Calculated properties

crystal; symmetry; system; functional; result; experimental value
iron platinum; R-3m; -; SevenNet-l3i5 (machine-learned potential); average volume per atom 14 Å³/atom; FePt (P4/mmm): volume 13.70 Å³/atom (diffraction)
MoFe2Pt3; P4/mmm; -0.8% biaxial strain in the (001) plane; r²SCAN; magnetic moment 1.2 μB/atom; -